Calculated properties

FeCoAs2 (Pmn2_1, #31), +2.4% equibiaxial strain in (001)
functional: DFT-PBEsol
a: 3.480 angstrom
cell parameter along the b axis: 5.321 angstrom
c lattice constant: 5.684 angstrom
mass density: 8.349 g/cm^3
mean nearest-neighbour distance: 2.300 angstrom
distance from iron to the closest atom in its first coordination shell: 2.303 angstrom

high-temperature LaBO3
functional: DFT-PBE
a: 4.189 angstrom
cell parameter along the b axis: 5.129 angstrom
c lattice constant: 6.429 angstrom
mass density: 5.009 g/cm^3
mean nearest-neighbour distance: 1.587 angstrom
cell angle beta (conventional cell): 108.4 °
lab value: a = 6.348, b = 5.084, c = 4.186 Å (diffraction, on the paper's own axes), density 5.06 g/cm³ (high-temperature monoclinic, directly measured density)

VNbS4, sheet
functional: DFT (LDA)
a: 3.190 angstrom
cell parameter along the b axis: 5.522 angstrom
mean nearest-neighbour distance: 2.351 angstrom
vertical height h between the lowest and highest atoms: 3.087 angstrom

MgBiVO5 (P2_1/c, #14)
functional: DFT-PBEsol
a: 5.314 angstrom
cell parameter along the b axis: 11.54 angstrom
c lattice constant: 7.865 angstrom
mass density: 5.447 g/cm^3
mean nearest-neighbour distance: 1.853 angstrom
cell angle beta (conventional cell): 113.0 °
lab value: a = 5.305 Å (single crystal, single-crystal X-ray diffraction, on the paper's own axes), density 5.455 g/cm³ (powder, calculated from X-ray cell, X-ray diffraction)

hexagonal FeGe (P6/mmm, #191), magnetic ordering: ferromagnetic
functional: DFT-PBE
a: 4.969 angstrom
c lattice constant: 4.058 angstrom
mass density: 7.376 g/cm^3
mean nearest-neighbour distance: 2.485 angstrom
lab value: FeGe (B35 (CoSn-type) kagome, above CDW transition, P6/mmm): a = 4.983, c = 4.049 Å (single crystal, 150 K, synchrotron single-crystal XRD)

Fe9CoPd2 (P4/mmm), +1.5% biaxial strain in the (001) plane
functional: DFT-PBEsol
a: 4.055 angstrom
c lattice constant: 8.763 angstrom
mass density: 8.923 g/cm^3
mean nearest-neighbour distance: 2.479 angstrom
distance from palladium to the closest atom in its first coordination shell: 2.522 angstrom
maximum distance from Pd to its first-shell neighbors: 3.059 angstrom

YAlO3 (R-3c, #167)
functional: DFT-PBE
a: 5.297 angstrom
c lattice constant: 12.74 angstrom
mass density: 5.276 g/cm^3
mean nearest-neighbour distance: 1.973 angstrom
lab value: YAlO3 (Pnma): density 5.37 g/cm³ (298 K, Ce-activated)

SrFeO2 (P4/mmm, #123), nonmagnetic calculation
functional: DFT (LDA)
a: 3.677 angstrom
c lattice constant: 3.582 angstrom
mass density: 6.015 g/cm^3
mean nearest-neighbour distance: 2.021 angstrom
lab value: SrFeO2 (P4/mmm): a = 3.991, c = 3.475 Å (295 K, synchrotron powder X-ray diffraction)

MgZn7O8 (Cm)
functional: DFT-PBEsol
a: 21.59 angstrom
cell parameter along the b axis: 3.247 angstrom
c lattice constant: 5.606 angstrom
mass density: 5.338 g/cm^3
mean nearest-neighbour distance: 1.971 angstrom
cell angle beta (conventional cell): 105.0 °

RuCo2Ni2Si10 (I4mm), at 12 GPa
functional: DFT-PBEsol
a: 3.701 angstrom
c lattice constant: 27.05 angstrom
mass density: 5.531 g/cm^3
mean nearest-neighbour distance: 2.265 angstrom

Zr4HfO10 (Immm, #71), under an applied pressure of 6 GPa
functional: DFT-r2SCAN
a: 3.568 angstrom
cell parameter along the b axis: 5.046 angstrom
c lattice constant: 17.84 angstrom
mass density: 7.273 g/cm^3
mean nearest-neighbour distance: 2.181 angstrom
distance from zirconium to the closest atom in its first coordination shell: 2.185 angstrom

CsCl-type RbCl, +1% equibiaxial strain in (111)
functional: DFT-PBE
a: 4.013 angstrom
mass density: 3.107 g/cm^3
mean nearest-neighbour distance: 3.429 angstrom
distance from chlorine to the closest atom in its first coordination shell: 3.429 angstrom
maximum distance from Cl to its first-shell neighbors: 3.491 angstrom
lattice strain Δd/d0 of the (111) planes: -1.023 %
lab value: unstrained RbCl (halite type, Fm-3m): density 2.8 g/cm³

Ge2SSe, atomically thin sheet, uniaxially strained by +4% along a shortest lattice vector
functional: DFT-PBEsol
a: 4.002 angstrom
cell parameter along the b axis: 3.928 angstrom
mean nearest-neighbour distance: 2.431 angstrom
vertical height h between the lowest and highest atoms: 2.494 angstrom
distance from selenium to the closest atom in its first coordination shell: 2.502 angstrom
maximum distance from Se to its first-shell neighbors: 2.690 angstrom

PbSrZr2O6 (P4/mmm, #123)
functional: DFT-PBE
a: 4.178 angstrom
c lattice constant: 8.361 angstrom
mass density: 6.523 g/cm^3
mean nearest-neighbour distance: 2.257 angstrom
distance from zirconium to the closest atom in its first coordination shell: 2.081 angstrom
maximum distance from Zr to its first-shell neighbors: 2.100 angstrom

ZrWTe8 (P422, #89)
functional: DFT-PBEsol
a: 6.462 angstrom
c lattice constant: 6.862 angstrom
mass density: 7.510 g/cm^3
mean nearest-neighbour distance: 2.834 angstrom
distance from tungsten to the closest atom in its first coordination shell: 2.823 angstrom
maximum distance from W to its first-shell neighbors: 2.823 angstrom

CoCu2Al (P4mm, #99)
functional: DFT-PBEsol
a: 2.906 angstrom
c lattice constant: 5.444 angstrom
mass density: 7.692 g/cm^3
mean nearest-neighbour distance: 2.425 angstrom

Fe3Co2Ni (Cmmm, #65), -1.5% [100] uniaxial strain
functional: DFT-PBEsol
a: 3.738 angstrom
cell parameter along the b axis: 11.31 angstrom
c lattice constant: 3.093 angstrom
mass density: 8.737 g/cm^3
mean nearest-neighbour distance: 2.421 angstrom
distance from iron to the closest atom in its first coordination shell: 2.416 angstrom

LiSmCrO4 (C2, #5)
functional: PBE+U
a: 5.392 angstrom
cell parameter along the b axis: 5.354 angstrom
c lattice constant: 11.74 angstrom
cell angle beta (conventional cell): 93.00 °

Fe6Co5Ni (Cmmm, #65), +1% equibiaxial strain in (100)
functional: DFT-PBE
a: 5.606 angstrom
cell parameter along the b axis: 17.13 angstrom
c lattice constant: 2.892 angstrom
mass density: 8.232 g/cm^3
mean nearest-neighbour distance: 2.463 angstrom
distance from nickel to the closest atom in its first coordination shell: 2.479 angstrom

Mo2Ni6Ge3 (Pmmn, #59)
functional: DFT-PBE
a: 3.542 angstrom
cell parameter along the b axis: 13.57 angstrom
c lattice constant: 5.861 angstrom

Al3P2As (C222)
functional: DFT-PBEsol
a: 5.540 angstrom
cell parameter along the b axis: 16.61 angstrom
c lattice constant: 5.540 angstrom
mass density: 2.837 g/cm^3
mean nearest-neighbour distance: 2.387 angstrom
distance from aluminum to the closest atom in its first coordination shell: 2.374 angstrom

KGdO2 (R-3m, #166)
functional: DFT-PBEsol
a: 3.497 angstrom
c lattice constant: 18.50 angstrom
mass density: 5.807 g/cm^3
mean nearest-neighbour distance: 2.444 angstrom
lab value: a = 3.51, c = 18.62 Å (α-NaFeO2 type, X-ray powder diffraction), density 5.65 g/cm³ (α-NaFeO2 type, powder, directly measured, not X-ray density)

Zr2CSi (Pmmn)
functional: DFT-r2SCAN
a: 3.328 angstrom
cell parameter along the b axis: 5.168 angstrom
c lattice constant: 7.571 angstrom
mass density: 5.676 g/cm^3
mean nearest-neighbour distance: 2.383 angstrom
distance from carbon to the closest atom in its first coordination shell: 2.299 angstrom

Zr3TiO6Se2 (Pm, #6), under an applied pressure of 12 GPa
functional: DFT-r2SCAN
a: 5.705 angstrom
cell parameter along the b axis: 3.455 angstrom
c lattice constant: 8.328 angstrom
mass density: 5.826 g/cm^3
mean nearest-neighbour distance: 2.088 angstrom
distance from titanium to the closest atom in its first coordination shell: 1.887 angstrom

Zr2Ti4NbN7 (R-3m), +1% biaxial strain in the (0001) plane
functional: DFT-PBE
a: 3.127 angstrom
c lattice constant: 52.67 angstrom
mass density: 6.309 g/cm^3
mean nearest-neighbour distance: 2.188 angstrom
distance from zirconium to the closest atom in its first coordination shell: 2.251 angstrom
maximum distance from Zr to its first-shell neighbors: 2.261 angstrom

MgZn4O5 (I-4, #82), -2% equibiaxial strain in (001)
functional: DFT-PBEsol
a: 7.063 angstrom
c lattice constant: 4.695 angstrom
mass density: 5.187 g/cm^3
mean nearest-neighbour distance: 1.964 angstrom
distance from zinc to the closest atom in its first coordination shell: 1.966 angstrom
maximum distance from Zn to its first-shell neighbors: 1.972 angstrom

SnGe5N8 (R-3m, #166)
functional: DFT-r2SCAN
a: 5.903 angstrom
c lattice constant: 14.60 angstrom
mass density: 6.715 g/cm^3
mean nearest-neighbour distance: 1.944 angstrom

In7P5As2 (R3m, #160), -2.4% [0001] uniaxial strain
functional: DFT-PBEsol
a: 4.224 angstrom
c lattice constant: 70.28 angstrom
mass density: 5.084 g/cm^3
mean nearest-neighbour distance: 2.542 angstrom
distance from phosphorus to the closest atom in its first coordination shell: 2.521 angstrom
maximum distance from P to its first-shell neighbors: 2.557 angstrom

SnGeSi6 (R3m, #160), +2.4% equibiaxial strain in (0001)
functional: DFT-PBE
a: 8.180 angstrom
c lattice constant: 9.659 angstrom
mass density: 3.203 g/cm^3
mean nearest-neighbour distance: 2.433 angstrom
distance from germanium to the closest atom in its first coordination shell: 2.482 angstrom
maximum distance from Ge to its first-shell neighbors: 2.595 angstrom

Sc2Ge2Te5 (P-3m1, #164), +1% equibiaxial strain in (11-20)
functional: r2SCAN+rVV10
a: 4.198 angstrom
c lattice constant: 17.26 angstrom
mass density: 5.545 g/cm^3
mean nearest-neighbour distance: 2.912 angstrom
distance from scandium to the closest atom in its first coordination shell: 2.842 angstrom
maximum distance from Sc to its first-shell neighbors: 3.104 angstrom

WReS2Se2 (R3m, #160)
functional: PBE+D3(BJ)
a: 3.189 angstrom
c lattice constant: 37.70 angstrom
mass density: 8.882 g/cm^3
mean nearest-neighbour distance: 2.443 angstrom

Sc3GaO6 (R3), at 5 GPa
functional: DFT-PBEsol
a: 5.230 angstrom
c lattice constant: 14.47 angstrom
mass density: 4.368 g/cm^3
mean nearest-neighbour distance: 1.974 angstrom
distance from oxygen to the closest atom in its first coordination shell: 1.903 angstrom
maximum distance from O to its first-shell neighbors: 2.245 angstrom